DFT results

Experimentally, unstrained NdMn2Si2 (I4/mmm) has an ordered moment of 2.83 μB (for Nd, 1.6 K, neutron diffraction). Calculations on tetragonal NdMn₂Si₂ (I4/mmm) (uniaxial strain ∥ [001]: +1%) with PBEsol yield an electronic density of states near the Fermi level (within about 0.2 eV) of 1.538 states/eV per atom, a spin polarization near the Fermi level of 56.93 %, a largest on-site spin moment of 2.859 μB, an E_strain of 0.517 meV per atom and an axial stress under uniaxial loading (tensile positive) of 1.296 GPa.
Calculations on tetragonal Mn₃Ni₉Ga₄ (P4/mmm) ((001) in-plane biaxial strain of -1.6%) with PBE yield a strain along the (001) plane normal of 2.275 %.
Calculations on trigonal selenium with LDA yield an energy relative to the P3121 phase of 0.00 meV per atom.
With MACE-MPA-0 (machine-learned potential), we obtain for orthorhombic NaCdSb (Pnma) ((001) in-plane biaxial strain of +0.8%) a lowest q = 0 optical phonon frequency ν_opt (minus sign if imaginary) of 37.82 cm^-1.
In the lab, CaMgSi (Pnma) shows a band gap of 0.26 eV (photoemission). Calculations on CaMgSi (Pnma) with r²SCAN (remark: doubtful: so small a gap may close between the k-points) yield a calculated band gap of 0.09 eV.
With r²SCAN, we obtain for Rh5B4 (P63/mmc) (at 15 GPa) a ΔV/V0 of -4.855 %.
Calculations on orthorhombic ordered ZnSe₀.₂Te₀.₈ (Imm2) ((001) in-plane biaxial strain of +2.25%) with r²SCAN yield a longest Zn–X distance (X = first-shell neighbor) of 2.677 angstrom and a strain along the (001) plane normal of -2.602 %.
With PET-OMAD-S (machine-learned potential), we obtain for monoclinic CoNiGeSi (P2₁) (uniaxial strain ∥ [010]: +1.2%) a cell volume per atom of 11.5 Å3/atom.
Calculations on orthorhombic Hf₃VCN₃ (Amm2) (shear strain of +1.5% between the [010] and [001] directions) with PBE yield a net spin moment of 0.12 Bohr magnetons per atom.
With PBE, we obtain for monoclinic IrPt₂NiSi₄ (Pm) (at p = 4 GPa) a calculated band gap of 0.00 eV.
When CdGa2Se4 (I-4) is measured, the volume is 25.28 Å³/atom (diffraction). With PET-OMAD-S (machine-learned potential), we obtain for defect chalcopyrite cadmium gallium selenide a cell volume per atom of 25.3 Å3/atom.
With GFN1-xTB (tight binding), we obtain for fluorite-type nickel disilicide ((110) in-plane biaxial strain of +1%) an E_strain of 0.779 meV per atom and a ⟨σ∥⟩ (tension positive) of 0.745 GPa.
Calculations on trigonal In₂AlP₂As (P3m1) (using the Ga₂AlP₂As cell parameters) with PBE0@PBE yield a calculated minimum vertical band gap of 2.738 eV.
With r²SCAN, we obtain for zinc blende Si₀.₅Ge₀.₅ (remark: doubtful: it includes the strain energy of another functional's geometry) an energy relative to the P63mc phase of -15.22 meV per atom.
With MS2, we obtain for a sheet of TaTe2 a work function Φ of 4.58 eV.
With PBEsol, we obtain for rhombohedral ordered Ge₀.₉Si₀.₁ (R3m) ((0001) in-plane biaxial strain of -0.5%) a lattice parameter a of 3.972 angstrom, a length of lattice vector c of 48.92 angstrom, a density of 5.081 g/cm3, an average distance from each atom to its closest neighbor of 2.429 angstrom, a minimum distance from Ge to its nearest neighbors of 2.398 angstrom and a longest Ge–X distance (X = first-shell neighbor) of 2.459 angstrom.
Calculations on RbZrFeAs2 (I-4m2) (no spin) with LDA yield an electronic density of states near the Fermi level (within about 0.4 eV) of 0.929 states/eV per atom.
Calculations on cubic potassium telluride (Fm-3m) (shear strain of +2.25% between the [001] and [110] directions) with GW (G0W0 from PBE) yield a calculated band gap of 3.93 eV.
As measured, Ta (P-421m) has a volume of 18.41 Å³/atom (diffraction). With EAM (force field), we obtain for hcp Ta (P63/mmc) (remark: doubtful: it relaxed to a cell whose proportions differ from the given one's by over 8%) a cell volume per atom of 17.7 Å3/atom.
With LDA, we obtain for hexagonal TaW₂N₃ (P-6m2) ((0001) plane strained biaxially by +2%, remaining dimensions unchanged) an electronic density of states near the Fermi level (within about 0.2 eV) of 0.423 states/eV per atom, an E_strain of 21.14 meV per atom and a ⟨σ∥⟩ (tension positive) of 16.35 GPa.
With PBEsol, we obtain for hexagonal Tl₃Cl₂Br (P-6m2) a hole effective mass (harmonic mean over directions) of 0.351 m₀.
Measurements on unstrained Si3N4 (P63/m) find a volume of 10.39 Å³/atom (150 K, diffraction). Calculations on β-silicon nitride (uniaxial strain ∥ [0001]: -1%) with SevenNet-l3i5 (machine-learned potential) yield a cell volume per atom of 10.5 Å3/atom.
Calculations on monoclinic Sr₂CP₂Cl₂ (C2/m) ((001) in-plane biaxial strain of -1%) with GLLB-SC yield a hole effective mass (harmonic mean over directions) of 0.967 m₀.
With PET-OMat-S (machine-learned potential), we obtain for Lu2Si2O7 (C2/m) (+1.2% uniaxial strain along [100]) an E_strain of 1.269 meV per atom and an axial stress under uniaxial loading (tensile positive) of 2.682 GPa.
With BLYP, we obtain for rhombohedral Ag₂Cu₂Al (R3m) a cell volume per atom of 16.1 Å3/atom.
Calculations on trigonal ordered AgGaS₀.₅Se₁.₅ (P3m1) (using the In₂Ga₂SSe₃ cell parameters) with PBE+D3(BJ) (remark: without LO-TO splitting) yield a top zone-centre optical mode of 276 cm^-1.
With PET-MAD-S 1.6 (machine-learned potential), we obtain for PdAuPb4 (I422) (-1.2% biaxial strain in the (001) plane) a cell volume per atom of 24.7 Å3/atom.
Experimentally, RuO2 (P42/mnm) has a volume of 10.45 Å³/atom (diffraction). With PBE, we obtain for tetragonal ruthenium dioxide (P4₂/mnm) a cell volume per atom of 10.6 Å3/atom.
With AM05, we obtain for monoclinic FeTaO₂Se₂ (P2/m) an electronic density of states near the Fermi level (within about 0.4 eV) of 0.521 states/eV per atom and a largest on-site spin moment of 3.126 μB.
Measurements on RbCl (Fm-3m) find a highest zone-centre phonon of 118 cm⁻¹ (film, far-infrared transmission). With PBE, we obtain for RbCl (P63/mmc) (remark: without LO-TO splitting) a top zone-centre optical mode of 120 cm^-1.
Calculations on tetragonal La₂ScAlO₆ (I4/m) ((001) in-plane biaxial strain of +2%) with MACE-MPA-0 (machine-learned potential) yield an E_strain of 8.543 meV per atom and a ⟨σ∥⟩ (tension positive) of 5.377 GPa.
With PBEsol, we obtain for an ultrathin sheet of ordered GeS₀.₅Se₀.₅ (+1% in-plane biaxial strain) an E_strain of 1.254 meV per atom and a mean normal membrane stress (tension positive) of 0.657 N/m.